Calculated properties

DFT (LDA) gives layered hexagonal (held flat) GaN with B on 25% of the cation sites (stress-free, one quasi-random Ga36B12N48 cell) (remark: not checked against measurements) a lattice constant a of 3.042 Å and a lattice constant c of 5.147 Å.
DFT-PBEsol gives Pca2₁ Hf$_{0.5}$Zr$_{0.5}$O$_{2}$ with 18.8% Sn on the cation sites (stress-free, one quasi-random Hf13Zr13Sn6O64 cell) (remark: not checked against measurements) a lattice constant a of 5.272 Å, a lattice constant b of 5.028 Å and a lattice constant c of 5.070 Å.
DFT-PBEsol gives Sr/Ti co-substituted GaN in the layered hexagonal phase, kept flat, with cation-site fractions of 12.5% and 12.5%, respectively (stress-free, one quasi-random Ga36Sr6Ti6N48 cell) (remark: not checked against measurements) a lattice constant a of 3.446 Å and a lattice constant c of 4.717 Å.
r2SCAN+rVV10 gives wurtzite Al$_{0.67}$Sc$_{0.33}$N containing 16.7 at.% lanthanum relative to total cations ((0001) film at +3% biaxial strain, one quasi-random Al24Sc16La8N48 cell) (remark: not checked against measurements) a lattice constant a of 3.519 Å and a lattice constant c of 4.976 Å.
DFT (r2SCAN) predicts that Zn/Si co-substituted AlN in the layered hexagonal phase, kept flat, with cation-site fractions of 8.33% and 8.33%, respectively (stress-free, one quasi-random Al40Zn4Si4N48 cell) (remark: not checked against measurements) has a lattice constant a of 3.287 Å and a lattice constant c of 4.180 Å.
DFT (LDA) predicts that rutile TiO$_{2}$ with 1 Be substituting for Ti and 1 Be interstitial per 8 formula units (lowest arrangement found, stress-free, space group P1, the ideal rutile cell's axes a ≤ b) (remark: not checked against measurements; the rutile cell is partly reconstructed) has a lattice constant a of 4.545 Å, a lattice constant b of 4.628 Å, a lattice constant c of 2.887 Å, a volume per formula unit of 30.36 Å³ and a largest deviation of a cell angle from 90° of 0.5 degrees.
DFT-PBEsol gives layered hexagonal (held flat) Al0.75Sc0.25N with Lu on 2.08% of the cation sites (stress-free, one quasi-random Al35Sc12LuN48 cell) (remark: not checked against measurements) a lattice constant a of 3.415 Å and a lattice constant c of 4.253 Å.
DFT (r2SCAN) predicts that the titanium boride Ti$_{3}$B$_{4}$ (space group Immm) has a lattice constant a of 3.033 Å, a lattice constant b of 3.2565 Å and a lattice constant c of 13.7196 Å. As measured, Ti3B4 (Immm) has a = 3.259, b = 13.73, c = 3.032 Å (powder X-ray diffraction, on the paper's own axes).
DFT-PBEsol predicts that rock salt Al0.75Sc0.25N with Si on 18.8% of the cation sites and compensating vacancies on 6.25% of the cation sites (stress-free, one quasi-random Al24Sc12Si9N48 cell) (remark: not checked against measurements) has a lattice constant a of 4.159 Å.
r2SCAN+rVV10 gives rutile-type TiO$_{2}$ with 1 Lu on the Ti sublattice and 1 F on the O sublattice per 8-formula-unit cell (lowest arrangement found, stress-free, space group Imm2, the ideal rutile cell's axes a ≤ b) (remark: not checked against measurements) a lattice constant a of 4.636 Å, a lattice constant b of 4.636 Å, a lattice constant c of 3.017 Å, a volume per formula unit of 32.41 Å³ and a largest deviation of a cell angle from 90° of 1.7 degrees.
DFT-PBEsol predicts that Pca2_1 Hf$_{0.5}$Zr$_{0.5}$O$_{2}$:(Al,Si) with 6.25% Al and 3.12% Si on the cation sublattice and 1.56% charge-compensating V_O on the O sublattice (stress-free, one quasi-random Zr15Hf14Al2SiO63 cell) (remark: not checked against measurements; the polar phase is strongly distorted) has a lattice constant a of 5.236 Å, a lattice constant b of 4.989 Å and a lattice constant c of 5.035 Å.
r2SCAN+rVV10 predicts that cubic zinc-blende GaN with 2.08% of the cations substituted by Li and 4.17% by Zr (stress-free, one quasi-random Ga45Zr2LiN48 cell) (remark: not checked against measurements) has a lattice constant a of 4.512 Å.
DFT (LDA) predicts that wurtzite AlN with 25% Be and 25% Ti on the cation sublattice (stress-free, one quasi-random Al24Be12Ti12N48 cell) (remark: not checked against measurements) has a lattice constant a of 3.107 Å and a lattice constant c of 4.687 Å.
DFT (LDA) gives a (110)-stacked superlattice of perovskite-structured SrTiO$_{3}$ and SrHfO$_{3}$ (1 and 1 cation planes in turn, stress-free, space group P21, pseudocubic axes a ≤ b) (remark: not checked against measurements) a lattice constant a of 3.936 Å, a lattice constant b of 3.942 Å, a lattice constant c of 4.001 Å, a volume per formula unit of 62.08 Å³, a mean bond angle at the anions that join octahedra of 160.8 degrees and a largest deviation of a cell angle from 90° of 0.1 degrees.
r2SCAN+rVV10 predicts that zinc blende AlN with Hf on 6.25% of the cation sites and compensating vacancies on 2.08% of the cation sites (stress-free, one quasi-random Al44Hf3N48 cell) (remark: not checked against measurements) has a lattice constant a of 4.404 Å.
DFT (r2SCAN) gives Nb5GaSn2 (space group I4/mcm) a lattice constant a of 10.674 Å and a lattice constant c of 5.158 Å. In the lab, Nb5GaSn2 (I4/mcm) shows a = 10.586, c = 5.177 Å.